Computed values

thallous fluoride-I, ultrathin sheet, layer count 1 by LDA -> direction-averaged hole mass m$_h$ (harmonic mean) 1.029 m_e
InSc$_3$Y$_2$N$_6$ (space group #12), neutral Vac$_\text{Sc}$ center (site 1 of 2), supercell size: 24 atoms by PBEsol (remark: doubtful) -> total magnetization of the cell 0.369 μB, highest spin magnetic moment among all atomic sites 0.115 μB
Ti3MoN2 (space group Imm2), (010) surface, 6.2 Å film by PBEsol -> density of states within about 0.2 eV of the Fermi energy 0.993 states/eV per atom
Ge2SSe (space group P21/m), sheet, 1 layer by LDA (remark: doubtful: it includes the strain energy of another functional's geometry) -> ΔE$_f$ -0.19 eV per atom
TiHfN$_2$ (space group #129), (100) surface plane, film 4.7 angstroms in thickness by PBEsol -> density of states within about 0.2 eV of the Fermi energy 0.505 states/eV per atom
zinc-blende InAs (space group F-43m), (110) surface, 10.9 Å film by r2SCAN -> electron affinity (EA) 4.25 eV; vs experiment: electron affinity 4.9 eV (single crystal, (110) face, photoelectric threshold minus gap)
CsCl-type WTa by PBE -> density of states within about 0.2 eV of the Fermi energy 0.731 states/eV per atom, Fermi-surface average of v$_F$ 6.771 10⁵ m/s
ZnGeBr6 (space group R3) by PBEsol+D3 -> B$_0$ 22 GPa
CuAl₂SiN₄ (space group P-6m2, hexagonal) by PBEsol -> length of lattice vector a 3.164 Å, lattice parameter c 9.124 Å
HfTiO$_4$ (hafnium titanate) (space group #4), neutral Vac$_\text{O}$ center (site 4 of 4), 24-atom supercell, referenced to the pure elements by r2SCAN+rVV10 (remark: doubtful: it includes the strain energy of another functional's geometry) -> formation energy E$_f$ 5.69 eV
NiMo$_3$ (space group #221), (111) surface plane, film 6.6 angstroms in thickness by PBE -> density of states within about 0.2 eV of the Fermi energy 1.307 states/eV per atom
HZn$_2$AsO$_5$ (space group #2) by LDA -> ΔE$_f$ -1.55 eV per atom; vs experiment: HZn2AsO5 (Pnnm): formation enthalpy -1402 kJ/mol (powder, 298.15 K, acid-solution calorimetry in 5 N HCl)
GaBNSb (space group #156), (11$\bar{2}$0) surface plane, film 3.4 angstroms in thickness by PET-OMAD-S (machine-learned potential) -> surface energy 0.19 J/m^2
InGa2N3 (space group P63mc), Pb substituting for In, 1 in 6 by PBE (remark: doubtful) -> total magnetization of the cell 0.125 μB, highest spin magnetic moment among all atomic sites 0.029 μB
TaW2 (space group Fmmm), neutral Ta-on-W antisite, 36-atom cell, W-rich by PET-MAD-S 1.6 (machine-learned potential) -> formation energy E$_f$ 0.04 eV
fluorite-type PtGa2 (space group Fm-3m) by r2SCAN -> length of lattice vector a 5.935 Å; vs experiment: a = 5.931 Å (polycrystal, Guinier powder XRD)
Mo$_2$Hf$_2$C$_3$ (space group #160), Fe$_\text{Mo}$ center (3-fold site), 1 of 8 replaced by r2SCAN -> density of states within about 0.4 eV of the Fermi energy 0.386 states/eV per atom
Ga$_3$PAsSb (space group #156) by r2SCAN -> density of states within about 0.4 eV of the Fermi energy 0.026 states/eV per atom
SrS, (110) film, about 8 Å thick by HSE06@PBE -> calculated direct gap E$_g$,dir 3.206 eV
Ag2GeS3 (space group Cmc21) by MACE-MPA-0 (machine-learned potential) -> cell volume per atom 23.2 Å3/atom; vs experiment: volume 22.06 Å³/atom (diffraction)
In$_3$Sc$_2$YN$_6$ (space group #156) by PBEsol -> length of lattice vector a 3.295 Å, lattice parameter c 15.80 Å
orthorhombic zinc germanium dinitride (space group #33), (100) surface plane, film 5.4 angstroms in thickness by HSE06@PBE -> E$_{vac}$ − E$_{VBM}$ 6.67 eV
cubic barium dichloride, (111) surface plane, film 8.5 angstroms in thickness by PBE0@PBE -> calculated direct gap E$_g$,dir 7.441 eV
Na3BaSr2P3 (space group Amm2) by PBEsol -> ΔE$_f$ -0.82 eV per atom
orthorhombic palladium monogermanide by PET-MAD-S 1.6 (machine-learned potential) -> cell volume per atom 16.2 Å3/atom; vs experiment: volume 15.75 Å³/atom (diffraction)
NiPdSi$_2$ (space group #31), (100) surface plane, film 5.1 angstroms in thickness by SevenNet-0 (machine-learned potential) -> surface energy 0.98 J/m^2
GaAlSb$_2$ (space group #156) by PBEsol (remark: doubtful: it includes the strain energy of another functional's geometry) -> enthalpy of mixing ΔH$_{mix}$ from the P63mc end members AlSb and GaSb 3.068 meV atom⁻¹
MoP4 (space group C2/c), (001) surface, 10.8 Å film by LDA -> density of states within about 0.2 eV of the Fermi energy 0.303 states/eV per atom
Rb$_2$BrI (space group #123), (110) surface plane, film 17.7 angstroms in thickness by PBEsol -> E$_{vac}$ − E$_{VBM}$ 5.74 eV
SnGe (space group #216), (110) surface plane, 4.3 Å thick hydrogen-passivated film by PBE -> calculated bandgap 1.48 eV
Ru$_2$TaTi (space group #123), (110) surface plane, film 4.3 angstroms in thickness by r2SCAN -> average nearest-neighbor distance 2.560 Å, vertical distance between the film's topmost and bottommost nuclei 2.165 Å, smallest interatomic separation 2.558 Å
CuAgLi$_4$Sb$_2$ (space group #160) by vdW-DF-C09 (remark: doubtful) -> electron band mass 0.06 m_e